With SevenNet-0 (machine-learned potential), we obtain for LuAg₂GaO₄ (space group C2/m, #12) a cell volume per atom of 14.2 A^3/atom.
With revTPSS, we obtain for MnFe₂ (space group P3̄m1, #164) (remark: doubtful: it includes the strain energy of another functional's geometry) an E_form of 0.09 eV per atom.
With PET-OMAD-S (machine-learned potential), we obtain for Sr₃ZrTi₂O₉ (space group P4/mmm, #123) ((001)-plane biaxial strain: -1.5%) a strain energy of 6.935 meV atom⁻¹ and an average in-plane stress (σxx + σyy)/2 (tensile > 0) of -6.061 GPa.
With LDA, we obtain for RuCoNiSi₆ (space group P3m1, #156) an E_form of -0.48 eV per atom.
Calculations on Ba₂Zr₆BCl₁₇ (space group I4/m, #87) ((110)-plane biaxial strain: +2.4%, cell clamped out of plane) with PBEsol yield a mean distance to the closest neighbouring atom of 2.538 Å, a minimum first-shell distance around Zr of 2.284 Å and a longest Zr bond length in the first coordination shell of 2.714 Å.
With HSE06, we obtain for an atomically thin sheet of HfSSe a computed direct gap Eg,dir of 1.526 eV.
Calculations on an atomically thin sheet of PbSnCl₄ (+1% uniaxial strain along the shortest lattice vector) with r2SCAN yield an E_vac − E_VBM of 7.02 eV.
With LDA, we obtain for LaYLu₂O₆ (space group P3̄m1, #164) (remark: doubtful: it includes the strain energy of another functional's geometry) an E_form of -3.77 eV per atom.
Calculations on In₆NP₅ (space group C222, #21) with SevenNet-0 (machine-learned potential) (remark: without LO-TO splitting) yield a maximum zone-center phonon frequency (no LO-TO splitting) of 374 cm^-1.
Calculations on TaNb₂C₃ (space group Immm, #71) with PET-OMAD-S (machine-learned potential) (remark: without LO-TO splitting) yield a maximum zone-center phonon frequency (no LO-TO splitting) of 641 cm^-1.
Calculations on PtCoAl₂ (space group P4/mmm, #123) with PBE yield a net spin moment of 0.19 Bohr magnetons per atom.
With PBE, we obtain for Li₂PbIn (space group Fm3̄m, #225) (remark: doubtful) an average DOS within approximately ±0.2 eV of the Fermi level of 0.401 states/eV per atom and a ⟨vF⟩ of 10.35 10⁵ m/s.
With PBE, we obtain for Ba₂ZrTiO₆ (space group Pmm2, #25) (shear strain of +0.75% between the [001] and [100] directions) (remark: doubtful: the cells may differ in a second way, such as a distortion that only some of them made, so their differences needn't come from the stated change) an electron effective mass m* of 0.75 m_e.
Calculations on Li₄Mn₄PAs₃ (space group Amm2, #38) with MACE-MPA-0 (machine-learned potential) yield a lowest optical-branch frequency at the BZ center (negative for an imaginary mode) of 100.9 cm^-1.
Calculations on Al4P3 (space group R-3m) with LDA (remark: doubtful) yield an average DOS within approximately ±0.2 eV of the Fermi level of 0.221 states/eV per atom.
With PBE, we obtain for zinc-blende AlP (space group F-43m) (+3.6% uniaxial strain along [110], other dimensions held) a lowest optical-branch frequency at the BZ center (negative for an imaginary mode) of 402.3 cm^-1.
Calculations on potassium tantalate (KTaO₃) (space group Pnma, #62) with PBEsol yield a cell volume per atom of 15.1 A^3/atom. Measurements on KTaO3 (Pm-3m) find a volume of 12.69 Å³/atom (298 K, diffraction).
Calculations on NbAl₂ (space group Fm3̄m, #225) with SevenNet-l3i5 (machine-learned potential) yield an E_form of 0.47 eV per atom.
Calculations on MnPtFe6 (space group P4/mmm) with MACE-MPA-0 (machine-learned potential) yield a cell volume per atom of 12.1 A^3/atom.
With PET-OMAD-S+D3(BJ) (machine-learned potential), we obtain for 2H-tungsten diselenide (space group P6₃/mmc, #194) ((0001)-plane biaxial strain: -2.4%) a strain energy of 18.18 meV atom⁻¹ and an average in-plane stress (σxx + σyy)/2 (tensile > 0) of -6.598 GPa.
With PET-OMat-S (machine-learned potential), we obtain for ThZn₂ (space group P6/mmm, #191) an incompressibility of 72 GPa.
Calculations on ScNbP₂I₂ (space group Pm, #6) with PBE+D3(BJ) yield a density of 4.689 g/cc, a mean distance to the closest neighbouring atom of 2.583 Å, a lattice constant a of 6.327 Å, a cell length b of 3.783 Å, a length of lattice vector c of 6.726 Å and a conventional unit cell angle β of 93.94 degrees.
With MACE-MPA-0+D3(BJ) (machine-learned potential), we obtain for Sb₂AlP₂As (space group Cm, #8) (remark: doubtful: it relaxed to a cell whose proportions differ from the given one's by over 8%; without LO-TO splitting) a maximum zone-center phonon frequency (no LO-TO splitting) of 420 cm^-1.
Calculations on calcium titanate (CaTiO₃) (space group Pm3̄m, #221) (in the PbTiO₃ lattice) with r2SCAN yield a mean distance to the closest neighbouring atom of 2.131 Å and a mean distance d_avg of the 12 nearest atoms from the Ca site of 2.783 Å.